We ran r2SCAN on LiHg2Si2 [P4/mbm] and found that its mean atomic volume is 20 Å³/atom.
When zirconium nitride [P6_3/mmc] (-0.5% uniaxial strain along [0001]) is calculated with SevenNet-l3i5 (machine-learned potential), the minimum optical phonon frequency ω_min at the Γ point (imaginary modes negative) is 171.4 cm-1.
When lithium hexafluoromanganate(IV) [P4_2/mnm] (-2.4% biaxial strain in the (001) plane, other dimensions held) is calculated with MACE-MPA-0 (machine-learned potential), the energy relative to the unstrained structure is 4.904 meV atom⁻¹ and the ⟨σ_∥⟩ (tension positive) is -3.278 GPa.
We ran PBE on Co2Ge [Pnma] (-2.25% uniaxial strain along [100]) and found that its mean atomic volume is 11 Å³/atom.
We ran r2SCAN on K4TiCO6 [C2] and found that its mean atomic volume is 16 Å³/atom.
When Fe2AlB2 MAB phase is calculated with r2SCAN, the net spin moment is 0.6 μ_B/atom. As measured, it has a saturation moment per atom of 0.48 μB (2 K, saturation magnetisation).
When ordered Hf0.75Ti0.25O2 [Cmmm] is calculated with PBEsol (remark: doubtful: it includes the strain energy of another functional's geometry), the E_form is -3.4 eV per atom.
When InGa5P3As3 [Cm] (-2.25% biaxial strain in the (001) plane, other dimensions held) is calculated with GW (G0W0@PBE), the theoretical E_g is 1.5 eV.
We ran GFN1-xTB (tight binding) on GeSi6C7 [R3m] (at 3 GPa) and found that its mean atomic volume is 12 Å³/atom.
We ran rVV10 on intermetallic Mn3Co3Pt2 [P4mm] (-2% biaxial strain in the (001) plane) (remark: not the ground state) and found that its mean density of states in a window of roughly ±0.2 eV centred on E_F is 1.361 states/eV per atom, its spin polarization near E_F is -9.63 % and its largest local magnetic moment (spin contribution) is 3.177 μ_B.
We ran HSE06@PBE on ordered In0.375Ga0.5Al0.125Se [P3m1] (+2% uniaxial strain along [1-100], other dimensions held) and found that its theoretical E_g (direct) is 1.099 eV.
When intermetallic Fe2PtPd [Pmmm] is calculated with WC, the net spin moment is 1.7 μ_B/atom.
When a sheet of ordered SbTa0.5Nb0.5S4 (+0.5% biaxial strain in its plane) is calculated with PBE, the minimum optical phonon frequency ω_min at the Γ point (imaginary modes negative) is -55.98 cm-1.
We ran PBEsol0 on half-Heusler TaFeSb [F-43m] and found that its theoretical E_g (direct) is 3.101 eV.
We ran PBE on a sheet of SbI2 and found that its vacuum work function is 4.9 eV.
We ran PBEsol on AlZrCN [P4/mmm] and found that its lattice constant a is 3.124 Å, its unit-cell parameter c is 4.527 Å, its mass per unit volume is 5.421 g cm⁻³, its average nearest-neighbor distance ⟨d_NN⟩ is 2.209 Å, its minimum first-shell distance around Al is 2.209 Å and its largest Al–ligand distance in the first coordination shell is 2.264 Å.